{"formula": "Nb₅RuSi₂", "sg": "No. 115", "xc": "r²SCAN+D3(BJ)-ATM", "calculated band gap [eV]": 0.0}
{"formula": "Ga2AlInSe2S2", "sg": "P3m1", "case": "1 + 1 superlattice", "xc": "TPSS", "calculated band gap [eV]": 1.4}
{"formula": "TiGeO₄", "sg": "No. 113", "case": "superlattice, 2/2 stacking", "xc": "HSEsol", "calculated band gap [eV]": 3.2}
{"formula": "RhCu₄", "sg": "No. 87", "xc": "PBEsol+DMFT", "calculated band gap [eV]": 0.0}
{"formula": "Y₄GePTe₂", "sg": "No. 65", "xc": "HSE06", "calculated band gap [eV]": 0.0}
{"formula": "Ge₂AsP", "sg": "No. 39", "case": "superlattice, 4/4 stacking", "xc": "PBEsol", "calculated band gap [eV]": 0.0}
{"formula": "CsCl-type RuSi", "xc": "PBEsol+DMFT", "calculated band gap [eV]": 0.0, "measured": "RuSi (P213): band gap 0.31 eV (activated resistivity)"}
{"formula": "MnVRh₂", "sg": "No. 123", "case": "superlattice, 2/2 stacking", "xc": "HSE06", "remark": "not the ground state", "calculated band gap [eV]": 0.0}
{"formula": "SnPbO₂", "sg": "No. 28", "case": "superlattice, 1/1 stacking", "xc": "GW (G₀W₀@r²SCAN)", "calculated band gap [eV]": 2.2}
{"formula": "Pd₂Pt₂NiCu₃", "sg": "No. 123", "case": "superlattice, 2/2 stacking", "xc": "HSE06", "calculated band gap [eV]": 0.0}
{"formula": "LiNbO3-type ZnTiO₃", "sg": "No. 161", "xc": "HSEsol", "calculated band gap [eV]": 4.5, "measured": "ZnTiO3 (R-3): band gap 3.06 eV"}
{"formula": "NpAl₂", "sg": "No. 191", "xc": "PBEsol+SOC", "calculated band gap [eV]": 0.0, "measured": "NpAl2 (MgCu2 type, Fd-3m): band gap 0 eV (metallic, no gap)"}
{"formula": "Au4Ni", "sg": "I4/mmm", "xc": "LDA", "calculated band gap [eV]": 0.0}
{"formula": "CaSnO₃", "sg": "No. 63", "xc": "HSE06", "calculated band gap [eV]": 4.4, "measured": "CaSnO3 (perovskite, Pnma): optical gap 4.44 eV"}
{"formula": "NiPdB", "sg": "No. 125", "case": "superlattice, 2/2 stacking", "xc": "HSE06", "calculated band gap [eV]": 0.0}
{"formula": "KRbCu₂C₄", "sg": "No. 123", "case": "superlattice, 1/1 stacking", "xc": "HSE06", "calculated band gap [eV]": 3.2}
{"formula": "TaTiRu₂", "sg": "No. 51", "case": "superlattice, 1/1 stacking", "xc": "PBEsol", "calculated band gap [eV]": 0.0}
{"formula": "NbMoW₆", "sg": "No. 59", "case": "superlattice, 2/2 stacking", "xc": "r²SCAN", "calculated band gap [eV]": 0.0}
{"formula": "MnPtSe₂S₂", "sg": "No. 8", "case": "superlattice, 1/1 stacking", "xc": "HSE06", "calculated band gap [eV]": 0.0}
{"formula": "Ti4NiPt", "sg": "P4/nmm", "case": "2 + 2 superlattice", "xc": "HSE06", "calculated band gap [eV]": 0.0}
{"formula": "YInAl₂", "sg": "No. 123", "xc": "HSE06", "calculated band gap [eV]": 0.0}
{"formula": "Ag₂AlGaO₄", "sg": "No. 166", "case": "superlattice, 1/1 stacking", "xc": "HSE06", "calculated band gap [eV]": 2.4}
{"formula": "Pt₆AgAu", "sg": "No. 123", "case": "superlattice, 1/1 stacking", "xc": "HSE06", "calculated band gap [eV]": 0.0}
{"formula": "FeCoRuGe", "sg": "P3m1", "case": "3 + 3 superlattice", "xc": "BLYP", "calculated band gap [eV]": 0.0}
{"formula": "TiMn₂B", "sg": "No. 63", "xc": "PBEsol+DMFT", "calculated band gap [eV]": 0.0}
{"formula": "Cs₂TeSeS₄", "sg": "No. 1", "xc": "LDA", "calculated band gap [eV]": 1.2}
{"formula": "Mg2CoCd3", "sg": "R-3m", "xc": "HSE06", "calculated band gap [eV]": 0.0}
{"formula": "CuRuAl₂", "sg": "No. 123", "case": "superlattice, 3/3 stacking", "xc": "HSE06", "calculated band gap [eV]": 0.0}
{"formula": "Sr₂SiGeO₆", "sg": "No. 123", "case": "superlattice, 1/1 stacking", "xc": "HSE06", "calculated band gap [eV]": 3.0}
{"formula": "Ta3Nb3Te2", "sg": "R32", "case": "1 + 1 superlattice", "xc": "PBEsol+DMFT", "calculated band gap [eV]": 0.0}
{"formula": "SrPt₂Sb₂", "sg": "No. 129", "xc": "r²SCAN", "calculated band gap [eV]": 0.0, "measured": "SrPt2Sb2 (phase not stated): band gap 0 eV (a metal, no gap)"}
{"formula": "Re₂S₂TeSe", "sg": "No. 44", "case": "superlattice, 1/1 stacking", "xc": "rSCAN", "calculated band gap [eV]": 0.0}